Calculated properties

We ran PW91 on a sheet of CoBrCl and found that its largest on-site spin moment is 2.470 μB.
When rutile VO2 in P42/mnm is calculated with HSE06, the largest on-site spin moment is 1.023 μB.
When K₂Mn₃Ge₅O₁₄ in P1̄ is calculated with r²SCAN, the largest on-site spin moment is 4.500 μB.
When FeVO₄ in Cmcm (sheared by +0.75% between the [001] and [010] axes) is calculated with GGA-PBE (remark: not the ground state), the largest on-site spin moment is 3.964 μB, the strain energy is 0.115 meV atom⁻¹ and the τ is 0.435 GPa. Experiment gives unstrained FeVO4 (P-1) an ordered moment of 4.51 μB (for Fe, the largest of three sites, along the ellipse's major axis, at 2 K, by neutron diffraction).
When Rb₂Ni₃HfF₁₂ in R3̄m is calculated with PBE+U, the largest on-site spin moment is 1.840 μB.
We ran PBE+U on Co₃BAsO₇ in Cm and found that its largest on-site spin moment is 2.730 μB.
We ran HSE06 on Mn2SSe in C2/m and found that its largest on-site spin moment is 4.387 μB.
We ran PBE+U on LiCrAs₂O₇ in C2 and found that its largest on-site spin moment is 2.910 μB.
When Tl2FeCrF7 in Imma is calculated with r²SCAN, the largest on-site spin moment is 3.750 μB.
We ran GGA-PBE on FeCoGeSi in P21 (+0.5% biaxial strain in the (001) plane) and found that its largest on-site spin moment is 0.786 μB, its strain energy is 0.565 meV atom⁻¹ and its average in-plane stress (tensile positive) is 1.570 GPa.
When Cu2FeF4 in P4122 is calculated with r²SCAN, the largest on-site spin moment is 3.690 μB.
We ran HSE06 on LaGdO₂S in P3m1 and found that its largest on-site spin moment is 6.853 μB.
We ran r²SCAN on CrPS4 in C2/m (spins alternating (110) planes) and found that its largest on-site spin moment is 2.898 μB. Experiment gives CrPS4 (C2/m) an ordered moment of 2.8 μB (for Cr, 3 K, neutron powder diffraction).
When Hg₃FeO₃F₃ in P1 is calculated with r²SCAN, the largest on-site spin moment is 4.070 μB.
When Li₂Ni₂SnO₆ in Cmce is calculated with r²SCAN, the largest on-site spin moment is 0.890 μB.
When Zr₃Nb₂Cr₃N₈ in Pm (same cell size and shape as Ti₃Nb₂Cr₃N₈) is calculated with HSE06, the largest on-site spin moment is 2.216 μB.
When Pt₄VNb₃O₁₃ in R3m is calculated with PBE+U, the largest on-site spin moment is 0.220 μB.
When CsCo₂F₇ in Cmmm is calculated with PBE+U, the largest on-site spin moment is 3.190 μB.
We ran GGA-PBE on ordered MnSe₀.₅Te₀.₅ in P6̄m2 (biaxial ε∥ = -1%, (112̄0) plane) and found that its largest on-site spin moment is 3.864 μB, its strain energy is 1.590 meV atom⁻¹ and its average in-plane stress (tensile positive) is -0.975 GPa.
When AgCrHfS₄ in P2/m (-0.8% axial strain in the [100] direction) is calculated with HSE03, the largest on-site spin moment is 3.046 μB.
When NaMn5O8 in Pmna is calculated with r²SCAN, the largest on-site spin moment is 4.390 μB.
When IrMnCoSi in F4̄3m is calculated with GGA-PBEsol, the largest on-site spin moment is 3.172 μB, the Poisson's ratio from the Hill-averaged bulk and shear moduli is 0.345, the speed of sound (longitudinal, polycrystalline) is 5.699 km/s, the transverse wave speed cT in a polycrystalline solid is 2.769 km/s and the θD from the mean sound velocity is 403.1 K.
We ran PBE+U on Eu₂RhIn₆Pb₂ in P4/mmm and found that its largest on-site spin moment is 6.730 μB.
We ran TPSS on HfZr₂VS₈ in P3m1 and found that its largest on-site spin moment is 1.282 μB.